First-principles data

| Compound | Space group | System | Method | Remark | Result | experiment |
|---|---|---|---|---|---|---|
| orthorhombic iron diselenide | - | under 6 GPa | DFT (PBEsol) | - | lattice constant a 4.658 Å; lattice constant b 5.625 Å; lattice constant c 3.503 Å; density 7.734 g/cm³; mean distance to the nearest neighbour 2.298 Å; shortest distance from Fe to its first shell of neighbours 2.298 Å | FeSe2 (marcasite, Pnnm) at ambient pressure: density = 7.05 g/cm³ (from X-ray cell); FeSe2 (oP6, Pnnm): a = 4.8 Å (on the paper's own axes) |
| zinc-blende indium phosphide | - | +0.75% (001) biaxial strain | DFT (PBEsol) | - | volume 25.6 Å³/atom | unstrained InP (F-43m): volume = 25.27 Å³/atom (diffraction) |
| 2H-tin disulfide | - | - | GW (G0W0 from PBE) | - | calculated smallest direct gap 2.471 eV | smallest direct gap = 2.88 eV (CdI2 type, single crystal, forbidden direct transitions, optical absorption) |
| AgInTe2 | I-42d | - | DFT-LDA | - | volume 32.0 Å³/atom | volume = 33.02 Å³/atom (diffraction) |
| zinc silicon nitride | R3m, no. 160 | +1.5% (0001) biaxial strain | SevenNet-l3i5+D3(BJ) (machine-learned potential) | - | energy relative to the unstrained cell 5.920 meV/atom; mean in-plane stress, positive in tension 5.943 GPa | - |
| cubic boron nitride | - | - | PBE+D3(BJ) | - | calculated smallest direct gap 8.830 eV | BN (hexagonal (layered), P63/mmc): smallest direct gap = 6.42 eV (film, 300 K, photocurrent excitation spectroscopy) |
| MoRu2 | I4/mmm | - | PBEsol+SOC | - | density of states within about 0.2 eV of the Fermi level 1.285 states/eV per atom; mean Fermi velocity 4.258 10⁵ m/s | - |
| LuBSe₃ | R3̄c, no. 167 | - | DFT (PBEsol) | - | elastic constant C13 45.12 GPa; elastic constant C33 62.49 GPa; elastic constant C44 27.50 GPa; Poisson's ratio (Hill average) 0.323; longitudinal speed of sound in a polycrystal 3.957 km/s; transverse speed of sound in a polycrystal 2.023 km/s | - |
| SrZn₅ | P6/mmm, no. 191 | - | LAK | - | density of states within about 0.2 eV of the Fermi level 0.358 states/eV per atom | - |
| zinc-blende ZnS | - | +3% (001) biaxial strain | DFT (PBEsol) | doubtful | strain normal to the (001) plane -3.777 % | - |
| RhRu₅ | P6̄m2, no. 187 | - | DFT (PBEsol) | - | volume 13.4 Å³/atom | - |
| cubic Laves phase Au₂Na | - | - | DFT (PBEsol) | without LO-TO splitting | highest zone-center phonon frequency 208 cm-1 | - |
| Hf2Ge | I4/mcm | - | DFT (PBEsol) | - | resistivity times mean free path, ρλ (along c) 10.15 10⁻¹⁶ Ω m² | - |
| Sc₂BC₂ | I4/mmm, no. 139 | - | vdW-DF-C09 | - | density of states within about 0.2 eV of the Fermi level 0.362 states/eV per atom | - |
| w-aluminum nitride | - | under 8 GPa | DFT (PBEsol) | - | bulk modulus 232 GPa | AlN (wurtzite, P63mc) at ambient pressure: bulk modulus = 210 GPa (derived from measured elastic constants) |
| bcc chromium | - | - | DFT (PBEsol) | - | volume 11.1 Å³/atom | volume = 11.99 Å³/atom (diffraction) |
| CsCl-type PdMg | Pm3̄m, no. 221 | - | DFT (PBE) | - | volume 16.2 Å³/atom | volume = 15.19 Å³/atom (diffraction) |
| ordered Ga₀.₂₅Al₀.₇₅Sb | I4̄2m, no. 121 | - | r2SCAN meta-GGA | - | hole mass (harmonic mean over directions) 0.173 m_e | - |
| GaAl₂PN₄ | I4̄2m, no. 121 | - | PET-OMat-S (machine-learned potential) | without LO-TO splitting | highest zone-center phonon frequency 853 cm-1 | - |
| NiPtCu₂ | I4/mmm, no. 139 | - | optB88-vdW | doubtful | density of states within about 0.2 eV of the Fermi level 1.052 states/eV per atom | - |
| HgZnTe2 | P3m1 | - | r2SCANh | - | calculated smallest direct gap 0.973 eV | - |
| HfZrCN | P3m1 | on the lattice of HfNbCN | DFT (PBE) | - | density of states within about 0.2 eV of the Fermi level 0.291 states/eV per atom; mean Fermi velocity 5.442 10⁵ m/s | - |
| zinc-blende AlAs | F-43m | -1% biaxial strain in the (111) plane | DFT (PBEsol) | - | lowest optical phonon at the zone centre (negative if imaginary) 357.6 cm⁻¹; mean lattice thermal conductivity at 300 K 74.30 W/(m K); lattice thermal conductivity across the c axis at 300 K 73.37 W/(m K); lattice thermal conductivity along the c axis at 300 K 76.16 W/(m K); mean lattice thermal conductivity at 300 K with a single isotope of each element 74.30 W/(m K) | unstrained AlAs (F-43m): thermal conductivity = 0.91 W/(cm K); unstrained AlAs (sphalerite, F-43m): thermal conductivity = 84 W/(m K) (300 K); unstrained AlAs (zincblende, F-43m): thermal conductivity = 0.8 W/(cm K) |
| Hf₂ZrC₂N | P3̄m1, no. 164 | - | DFT (PBEsol) | - | density 11.10 g/cm³; mean distance to the nearest neighbour 2.273 Å; lattice constant a 3.248 Å; lattice constant c 7.963 Å; mean distance from the Zr site to its 6 nearest neighbours 2.338 Å | - |
| ordered Al₀.₂₅Sc₀.₂₅In₀.₅N | I4̄m2, no. 119 | - | r2SCAN meta-GGA | - | calculated band gap 1.31 eV | - |
| hcp titanium | - | +3% (0001) biaxial strain, out-of-plane dimension fixed | DFT (PBEsol) | - | density of states within about 0.2 eV of the Fermi level 1.122 states/eV per atom; mean Fermi velocity 2.647 10⁵ m/s; Drude plasma energy (mean over directions) 3.855 eV; Drude plasma energy (in the basal plane) 3.920 eV; Drude plasma energy (along c) 3.721 eV; resistivity times mean free path, ρλ (mean over directions) 11.57 10⁻¹⁶ Ω m² | unstrained Ti (P63/mmc): plasma energy = 2.52 eV (Drude fit by eye to infrared optical constants) |
| NaAg₂ | Fd3̄m, no. 227 | - | PET-OMAD-S (machine-learned potential) | - | shear modulus (Hill average) 23.56 GPa; Young's modulus (Hill average) 61.90 GPa; elastic constant C11 78.23 GPa; elastic constant C12 43.85 GPa; elastic constant C44 29.11 GPa; Poisson's ratio (Hill average) 0.314 | - |
| PdAsS | P2₁3, no. 198 | - | DFT (PBEsol) | - | bulk modulus 122 GPa | - |
| D019 Ti3In | P63/mmc | - | rev-vdW-DF2 | doubtful | density of states within about 0.2 eV of the Fermi level 0.895 states/eV per atom | - |
| hcp magnesium | - | under 6 GPa | PET-OMAD-S (machine-learned potential) | - | volume 19.7 Å³/atom | Mg (P63/mmc) at ambient pressure: volume = 23.79 Å³/atom (diffraction) |
| ordered Si₀.₅Sn₀.₅ | P6̄m2, no. 187 | - | PET-MAD-S 1.6 (machine-learned potential) | - | volume 27.3 Å³/atom | - |
| In₂AlP₃ | I4̄m2, no. 119 | - | DFT (PBEsol) | - | lowest optical phonon at the zone centre (negative if imaginary) 62.77 cm⁻¹; mean lattice thermal conductivity at 300 K 30.18 W/(m K); lattice thermal conductivity across the c axis at 300 K 33.68 W/(m K); mean lattice thermal conductivity at 300 K with a single isotope of each element 30.26 W/(m K) | - |